Task: estimate the Boltzmann equation in r²SCAN result for chalcopyrite ZnSnP₂ (space group I4̄2d, tetragonal).
Answer: ratio of coherence conductivity κc to total lattice thermal conductivity κL at 300 K (BTE with the r2SCAN functional) 0.45 %, anisotropy factor κ_lat(max)/κ_lat(min) at T = 300 K from the BTE with the r2SCAN meta-GGA 1.03, minimum over directions of the lattice thermal conductivity κl at 300 K from r2SCAN Boltzmann transport 38.09 W/m-K, average frequency-normalised phonon linewidth at 300 K (Boltzmann transport, r2SCAN) 0.36 % and Tr(κL)/3 (r2SCAN, T = 300 K) 38.44 W/m-K
When it is measured, the thermal conductivity is 4.2 W/(m K) (polycrystal, 300 K, flash thermal diffusivity).

Task: estimate the Boltzmann equation in r²SCAN result for Mg₂SiO₄ (space group Fd3̄m, cubic).
Answer: ratio of coherence conductivity κc to total lattice thermal conductivity κL at 300 K (BTE with the r2SCAN functional) 1.95 %, anisotropy factor κ_lat(max)/κ_lat(min) at T = 300 K from the BTE with the r2SCAN meta-GGA 1.00, minimum over directions of the lattice thermal conductivity κl at 300 K from r2SCAN Boltzmann transport 33.37 W/m-K, mean phonon Γ/ω (r2SCAN, 300 K) 0.8 % and Tr(κL)/3 (r2SCAN, T = 300 K) 33.37 W/m-K
Experiment gives Mg2SiO4 (forsterite, Pnma) a thermal conductivity of 5.12 W/(m K) (average over directions).

Task: estimate the Boltzmann equation in r²SCAN result for chalcopyrite AgGaS2 (space group I-42d).
Answer: ratio of coherence conductivity κc to total lattice thermal conductivity κL at 300 K (BTE with the r2SCAN functional) 11.62 %, anisotropy factor κ_lat(max)/κ_lat(min) at T = 300 K from the BTE with the r2SCAN meta-GGA 1.19, minimum over directions of the lattice thermal conductivity κl at 300 K from r2SCAN Boltzmann transport 0.92 W/m-K, average frequency-normalised phonon linewidth at 300 K (Boltzmann transport, r2SCAN) 3.58 % and Tr(κL)/3 (r2SCAN, T = 300 K) 1.04 W/m-K
When AgGaS2 (I-42d) is measured, the thermal conductivity is 1.4 W/(m K) (chalcopyrite).

Q: What does Boltzmann equation in r²SCAN give for Al2CS (space group I-42d)?
A: The ratio of coherence conductivity κc to total lattice thermal conductivity κL at 300 K (BTE with the r2SCAN functional) is 0.40 %, the anisotropy factor κ_lat(max)/κ_lat(min) at T = 300 K from the BTE with the r2SCAN meta-GGA is 1.12, the minimum over directions of the lattice thermal conductivity κl at 300 K from r2SCAN Boltzmann transport is 62.20 W/m-K, the mean phonon Γ/ω (r2SCAN, 300 K) is 0.3 % and the Tr(κL)/3 (r2SCAN, T = 300 K) is 64.62 W/m-K.